Al2AsSb (P-4m2)
functional: GGA-PBE
remark: without LO-TO splitting
highest phonon wavenumber at q = 0 (without LO–TO splitting): 347 1/cm

alpha-Ti, (0001) in-plane biaxial strain of +2.4%, no out-of-plane cell relaxation
functional: GGA-PBEsol
remark: without LO-TO splitting
highest phonon wavenumber at q = 0 (without LO–TO splitting): 187 1/cm

demicheleite-(Br) (BiSBr), -4.5% biaxial strain parallel to (100)
functional: PBE+D3(BJ)
remark: without LO-TO splitting
highest phonon wavenumber at q = 0 (without LO–TO splitting): 295 1/cm
measured: BiSBr (Pnma): highest zone-centre phonon = 287 cm⁻¹ (at room temperature, by Raman spectroscopy, on crystals)

ordered PbS0.5Se0.5 (R-3m, #166), at 0.5 GPa
functional: GGA-PBEsol
remark: without LO-TO splitting
highest phonon wavenumber at q = 0 (without LO–TO splitting): 191 1/cm

rock-salt TiN (Fm-3m), -3.6% uniaxial strain along [111], other dimensions held
functional: SevenNet-0 (machine-learned potential)
remark: without LO-TO splitting
highest phonon wavenumber at q = 0 (without LO–TO splitting): 549 1/cm

HfSiC2 (P-4m2)
functional: GGA-PBE
remark: without LO-TO splitting
highest phonon wavenumber at q = 0 (without LO–TO splitting): 750 1/cm

Pb2ZrTiO6 (Fm-3m)
functional: GGA-PBEsol
remark: without LO-TO splitting
highest phonon wavenumber at q = 0 (without LO–TO splitting): 820 1/cm

MgZnO2 (R-3m), -2% uniaxial strain along [1-100]
functional: GGA-PBEsol
remark: without LO-TO splitting
highest phonon wavenumber at q = 0 (without LO–TO splitting): 542 1/cm

HfSi5N8 (Pm, #6)
functional: MACE-MPA-0 (machine-learned potential)
remark: without LO-TO splitting
highest phonon wavenumber at q = 0 (without LO–TO splitting): 986 1/cm

NiAuSi4 (P4/mmm, #123)
functional: GGA-PBE
remark: without LO-TO splitting
highest phonon wavenumber at q = 0 (without LO–TO splitting): 331 1/cm

InGa2As2Sb (Imm2, #44)
functional: PET-OMat-S (machine-learned potential)
remark: without LO-TO splitting
highest phonon wavenumber at q = 0 (without LO–TO splitting): 240 1/cm

cadmoselite (CdSe), uniaxial strain ∥ [0001]: -0.5%
functional: PET-OMat-S+D3(BJ) (machine-learned potential)
remark: without LO-TO splitting
highest phonon wavenumber at q = 0 (without LO–TO splitting): 187 1/cm

cubic TaC
functional: GGA-PBE
remark: without LO-TO splitting
highest phonon wavenumber at q = 0 (without LO–TO splitting): 547 1/cm

B2Al4PAs5 (Cm, #8)
functional: MACE-MPA-0 (machine-learned potential)
remark: without LO-TO splitting
highest phonon wavenumber at q = 0 (without LO–TO splitting): 439 1/cm

Pb2HfTiO6 (Pmm2, #25)
functional: r2SCAN+rVV10
remark: without LO-TO splitting
highest phonon wavenumber at q = 0 (without LO–TO splitting): 737 1/cm

Mg2GeSnO6 (R3)
functional: rigid-ion Morse (force field)
remark: without LO-TO splitting
highest phonon wavenumber at q = 0 (without LO–TO splitting): 805 1/cm